Computed values

At the DFT-PBEsol level, a neutral missing N atom (v_N) (next to 2 Al and 2 Ga) in Ga2AlN3 (Imm2, orthorhombic) (30-site supercell) shows a calculated largest gap near EF of 2.363 eV and a calculated electronic gap between occupied and empty levels of 0.000 eV. As measured, Ga2AlN3 (alloy, P63mc) has a band gap of 4.09 eV (film, photoluminescence peak).
According to DFT-PBE, the (010) surface of Cd2SnO4 (Pbam) (5.0 Å film) has an ionisation energy of 5.6 eV.
According to PET-MAD-S 1.6 (machine-learned potential), a (11-20)-oriented CuPt-ordered In0.5Ga0.5P surface (R3m, rhombohedral) (4.0 Å thick) has a surface formation energy of 0.6 J m-2.
According to DFT-PBEsol, SnGe2 (Cm) has a ρ of 5.481 g cm⁻³, an average nearest-neighbor distance of 2.522 Å, a unit-cell parameter a of 18.40 Å, a cell length b of 4.224 Å, a length of lattice vector c of 8.458 Å and a β (conventional cell) of 103.3 °.
At the DFT (LDA) level, a neutral Mo-on-Ti antisite in TiMoSeTe3 (P3m1) (24-atom cell) (remark: doubtful) shows a total magnetic moment per cell of 0.294 μB and a largest on-site spin moment of 0.156 μB.
At the DFT-PBEsol level, a (010)-oriented VWCo2Si2 surface (Pmc2_1, orthorhombic) (20.4 Å thick) shows an average nearest-neighbor distance of 2.318 Å, a separation of the film's two opposite outermost atomic planes of 19.14 Å and a shortest nearest-neighbor distance of 2.201 Å.
According to r²SCAN+rVV10, Mg4Cd3O7 (C2/m, monoclinic) has a formation energy of -2.2 eV/atom.
According to DFT-PBE, an isolated sheet of SiTe2 has a unit-cell parameter a of 3.800 Å and a thickness between the outermost atoms of 3.252 Å.